DFT results

Calculations on tetragonal silicon disulfide (uniaxial strain ∥ [001]: -1.5%) with DFT (r2SCAN) yield a lattice constant a of 5.587 Å, a lattice constant c of 8.563 Å, a density of 2.291 g/cm³, a mean distance to the nearest neighbour of 2.135 Å, a shortest distance from S to its first shell of neighbours of 2.135 Å and a longest distance from S to its first shell of neighbours of 2.135 Å. In experiments on unstrained SiS2 (I-42d), a = 5.42, c = 8.718 Å (X-ray diffraction). In experiments on unstrained SiS2 (orthorhombic, Ibam), the density is 2.04 g/cm³.
Calculations on rhombohedral tungsten disulphide (+6.75% shear, axes [112̄0] and [0001]) with r2SCAN+D3(BJ) yield a lowest optical phonon at the zone centre (negative if imaginary) of 297.5 cm⁻¹.